Computed values

crystal & space group & system & theory & remark & result & measured \\
\hline
ScIn4AlN6 & Pm & - & DFT (PBEsol) & doubtful & hole mass (harmonic mean over directions) 0.455 m_e & - \\
antimony(III) telluride & Pnma & 2D form, 2 layers & DFT-LDA & - & hole mass (harmonic mean over directions) 0.593 m_e & - \\
rhombohedral boron nitride & - & 2D form, 2 layers & DFT-LDA & - & hole mass (harmonic mean over directions) 1.294 m_e & - \\
LaAlTa$_{2}$O$_{8}$ & Cm & - & DFT (r2SCAN) & doubtful & hole mass (harmonic mean over directions) 2.858 m_e & - \\
Ca4Cl5F3 & P-43m & - & DFT-LDA & doubtful & hole mass (harmonic mean over directions) 0.928 m_e & - \\
3R-molybdenum disulphide & - & - & r2SCAN+D3(BJ)-ATM & - & hole mass (harmonic mean over directions) 0.748 m_e & MoS2 (2H, P63/mmc): hole mass = 0.8 m_e (in the basal plane, 20 K, ARPES) \\
Be2LaYO5 & Cc & - & DFT-LDA & - & hole mass (harmonic mean over directions) 1.520 m_e & - \\
HfZrNi$_{2}$Sn$_{2}$ & R3m & - & DFT (PBE) & - & hole mass (harmonic mean over directions) 0.586 m_e; shear modulus (Hill average) 75.00 GPa; Young's modulus (Hill average) 187.3 GPa; elastic constant C11 222.2 GPa; elastic constant C12 73.22 GPa & - \\
scandium(III) chloride & R-3 & - & DFT-LDA & - & hole mass (harmonic mean over directions) 1.051 m_e & - \\
InGaSe$_{2}$ & Pm & - & DFT-LDA & doubtful: the gap is so narrow that the bands may be inverted & hole mass (harmonic mean over directions) 0.083 m_e & - \\
ordered GeS0.25Se0.25Te0.5 & Pm & - & rev-vdW-DF2 & doubtful & hole mass (harmonic mean over directions) 0.405 m_e & - \\
GeBiSbTe4 & P21/m & - & rev-vdW-DF2 & - & hole mass (harmonic mean over directions) 0.072 m_e & - \\
zinc silicon nitride & P3m1 & - & optB88-vdW & - & hole mass (harmonic mean over directions) 0.673 m_e; shear modulus (Hill average) 89.86 GPa; Young's modulus (Hill average) 226.9 GPa; elastic constant C11 284.5 GPa; elastic constant C12 99.63 GPa & - \\
CdI2-type platinum(IV) oxide & - & 2D form, 3 layers & rev-vdW-DF2 & - & hole mass (harmonic mean over directions) 1.962 m_e & - \\
NaLaSn2O6 & I-42m & - & DFT (r2SCAN) & doubtful & hole mass (harmonic mean over directions) 1.716 m_e & - \\
ordered Sn0.5Ge0.5TiO4 & P3 & - & DFT (r2SCAN) & doubtful & hole mass (harmonic mean over directions) 3.402 m_e & - \\